Calculated properties

AuGaTe2 (space group I-42d) by HSE06 (remark: without spin-orbit coupling) -> calculated electronic band gap 0.25 eV
CaNi2Si2 (space group I4/mmm), (105) slab, spin-restricted by r2SCAN -> E_surf 1.42 J/m2
CrZr15O7N17 (space group P1) by r2SCAN -> shear elastic modulus 96 GPa, elastic modulus 247 GPa
Y2O3 (space group R-3c) by r2SCAN -> shear elastic modulus 67 GPa, elastic modulus 174 GPa [experimental value: Y2O3 (Ia-3): shear modulus = 66.3 GPa (single crystal, 295 K, Brillouin spectroscopy), Young's modulus = 169 GPa]
K4IrCuSn9 (space group I4mm) by r²SCAN+rVV10 -> Wulff-shape surface energy Σγ_hkl A_hkl/ΣA_hkl 0.19 J/m2, flatness of the equilibrium crystal shape 1
Ti2TaSn2C2 (space group R-3m), (0001) slab, slab: large by RPBE -> E_ads of CO (RPBE) -0.01 eV
Rh4Zr3Te4 (space group P-43m), (110) slab by r2SCAN (remark: on (110), with the saddle 0.61 eV below the gas) -> dissociative adsorption barrier of gas-phase H2 (r2SCAN) 0 eV
AlSi4C4N (space group Cmc21), (010) slab, alternative termination by r2SCAN -> E_surf 2.56 J/m2